Simulation summary

hybrid DFT (HSE06) gives Ca2NbN3 [C2/c] a volume of 15.3 Å³/atom. PET-OMat-S (machine-learned potential) predicts that MgZrSb2 [P-3m1] has a volume of 25.9 Å³/atom. MACE-MPA-0 (machine-learned potential) predicts that Hg3ZrSe2Br6 [P21/c] has a volume of 33.1 Å³/atom. In the lab, it shows a volume of 29.88 Å³/atom (diffraction). DFT (r2SCAN) predicts that SnGe5SSe5 [Pm] has a volume of 24.0 Å³/atom. DFT (r2SCAN) gives TiNb2Ni3Cu3Al3 [Imm2] a volume of 13.3 Å³/atom. PET-OMat-S (machine-learned potential) predicts that YCuC [P42/mmc] has a volume of 15.9 Å³/atom. r2SCAN+D3(BJ) predicts that Ta2W3S10 [Cm] has a volume of 18.4 Å³/atom. DFT (PBEsol) gives ScTaN2 [P63/mmc] a volume of 10.5 Å³/atom. DFT (r2SCAN) gives Sc4AsP2Se [P4/mmm] a volume of 19.5 Å³/atom. DFT (r2SCAN) predicts that IrRhZnSn [F-43m] has a volume of 15.1 Å³/atom. DFT (PBEsol) gives ZrWMoN2 [Cc] a volume of 12.0 Å³/atom. DFT-LDA gives CsNa2Li3Bi2 [P3m1] a volume of 30.0 Å³/atom.